First-principles data

r²SCAN+rVV10 run on Sc3AsTe(10-1) surface (space group P2_1/m) finished: work function = 3.30 eV
GW (G0W0@r²SCAN) run on HfS3 (hafnium sulfide) (space group P2_1/m), start: r²SCAN finished: calculated band gap = 2.33 eV; vs measured: optical gap = 1.95 eV (ZrSe3 type, diffuse reflectance spectroscopy)
DFT-r2SCAN run on Sc3Se2S2 (space group C2/m) finished: volume = 21.3 Å³ per atom
DFT-HSE06 run on CrVO4-type TiPO4 (remark: without scattering by spins) finished: lattice thermal conductivity along a at 300 K by the Boltzmann equation in HSE06 = 19.27 W/(m K), lattice thermal conductivity along b at 300 K by the Boltzmann equation in HSE06 = 14.51 W/(m K), lattice thermal conductivity along c at 300 K by the Boltzmann equation in HSE06 = 13.72 W/(m K), mean lattice thermal conductivity with one isotope of each element at 300 K by the Boltzmann equation in HSE06 = 15.96 W/(m K), lattice thermal conductivity in its best direction at 300 K by the Boltzmann equation in HSE06 = 19.27 W/(m K)
DFT-HSE06 run on Cu2MgSiSeS3 (space group Cm) finished: volume = 19.7 Å³ per atom
DFT-HSE06 run on Al2TeO6 (space group P4_2/mnm) finished: formation energy = -2.22 eV per atom
r²SCAN, Reuss's bound at 300 K run on La2InTe (lanthanum indium telluride) (space group Cmcm) finished: Reuss bulk modulus at 300 K by r2SCAN = 50.8 GPa
r²SCANh, of the electrons alone, at long wavelengths run on Sr2CaTeO6 (space group P2_1/c) finished: birefringence = 0.009, refractive index = 1.821
DFT-r2SCAN run on Sc3PS2 (space group Immm) finished: phonon-limited resistivity at 300 K along the best direction in r2SCAN = 16.02 μΩ cm
DFT-HSE06 run on spinel ZnSc2Se4, temperature: 300 finished: lattice thermal conductivity along c at 300 K by the Boltzmann equation in HSE06 = 6.55 W/(m K)
DFT-r2SCAN run on ullmannite-type IrSbSe finished: bulk modulus = 142 GPa
DFT-PBEsol run on La7Sn3N2 (space group Cmmm) finished: bulk modulus = 64 GPa
DFT-r2SCAN run on TiV2C3 (space group C2/m) finished: magnetic moment = 0.00 μB per atom
DFT-r2SCAN run on CaC6 (space group P63/mmc) finished: magnetic moment = 0.00 μB per atom
harmonic phonons in HSE06 (as a correction to r²SCAN's, with PBEsol+U's Born charges) run on MgNiGe2O6 (space group R3), element: O finished: lowest optical phonon at Γ (negative if imaginary) by HSE06 = 193 cm⁻¹, highest phonon at Γ without the LO shift by HSE06 = 722 cm⁻¹, lowest phonon among the waves that double the cell (negative if imaginary) by HSE06 = 117 cm⁻¹, most imaginary phonon (negative, or 0 if there is none) by HSE06 = 0 cm⁻¹, top of the phonon spectrum by HSE06 = 749 cm⁻¹, mean phonon frequency by HSE06 = 419 cm⁻¹
Meep, on r²SCAN+U with the gap of HSE06 run on LiNiPO4 (space group Cmcm) finished: wire grid's extinction ratio at 193 nm = 5.9 dB, wire grid's transmittance at 193 nm = 67 %
DFT-r2SCAN run on Sc3AlN2 (scandium aluminum nitride) (space group P6_3/mmc) finished: volume = 14.5 Å³ per atom
DFT-r2SCAN run on KBO2 (space group R-3c) finished: magnetic moment = 0.00 μB per atom
r²SCAN+rVV10 run on Y10In3Bi3 (space group P-62m) finished: shear modulus = 43 GPa, Young's modulus = 106 GPa
r²SCAN+U run on CuNiMnO4 (copper nickel manganese oxide) (space group P4_122) finished: bulk modulus = 183 GPa
r²SCAN+rVV10 run on Zn2GeTe4 (space group I-4) finished: density = 5.72 g/cm³, cohesive energy = 2.80 eV/atom
isotropic Eliashberg theory in r²SCAN run on Hf4C3N (space group R-3m) finished: superconducting temperature by isotropic Eliashberg theory in r2SCAN = 0.0 K
DFT-r2SCAN run on PrAgZn (space group Imm2), (121) surface finished: surface energy = 0.96 J/m²
r²SCAN, from the Fermi surface run on Y2MgCu2 intermetallic (space group P4/mbm) finished: mean plasma frequency = 4.02 eV
DFT-r2SCAN run on RuCu2Ga7 intermetallic (space group P4/mnc) finished: shear modulus = 59 GPa, Young's modulus = 151 GPa
r²SCAN+U run on Li2Mn3Si2O8 (space group P1) finished: bulk modulus = 75 GPa
anisotropic Eliashberg theory in r²SCAN run on HfZr3O (space group Pm-3m) finished: superconducting temperature by anisotropic Eliashberg theory in r2SCAN = 0.6 K
DFT-r2SCAN run on Cu6ZnGe (space group P-6m2) finished: resistivity at 300 K of a square wire 8 nm wide in r2SCAN, with any correction for spin-orbit coupling = 12.3 μΩ cm, Drude lifetime of the electrons at 300 K in r2SCAN, with any correction for spin-orbit coupling = 14.0 fs, phonon-limited resistivity at 77 K by Ziman's formula in r2SCAN, with any correction for spin-orbit coupling = 1.16 μΩ cm, plasma energy in r2SCAN, with any correction for spin-orbit coupling = 7.04 eV, rise of the phonon-limited resistivity with temperature at 300 K in r2SCAN, with any correction for spin-orbit coupling = 0.357 % per K, ratio of the highest to the lowest resistivity by direction = 1.56
r²SCAN+rVV10 run on In3AlP4 (space group I-42m), temperature: 300 finished: lattice thermal conductivity in its best direction at 300 K by the Boltzmann equation in r2SCAN = 36.20 W/(m K), mean lattice thermal conductivity with one isotope of each element at 300 K by the Boltzmann equation in r2SCAN = 35.36 W/(m K), share of the heat-carrying phonons' scattering that is by four-phonon collisions at 300 K by the Boltzmann equation in r2SCAN = 17.9 %, free path beyond which half of the heat is carried at 300 K by the Boltzmann equation in r2SCAN = 562.3 nm, lattice thermal conductivity along a at 300 K by the Boltzmann equation in r2SCAN = 36.20 W/(m K), lattice thermal conductivity along b at 300 K by the Boltzmann equation in r2SCAN = 36.20 W/(m K)
optB86b-vdW run on KSbO3 (space group R-3) finished: volume = 15.6 Å³ per atom; vs measured: volume = 15.11 Å³/atom (diffraction)
DFT-r2SCAN run on LaMoO4 (lanthanum molybdenum oxide) (space group P2_1/c), (100) surface plane (remark: perhaps lowered by a distortion) finished: surface energy = 0.50 J/m²
r²SCAN with independent particles and HSE06's gap run on Sb2SeS2 (space group Pnma) finished: spread of the onset of absorption between polarisations = 0.14 eV, electronic permittivity by independent particles = 23.91, limiting solar efficiency of a film 500 nm thick = 6.2 %, absorption coefficient at 589 nm = 41.00 per μm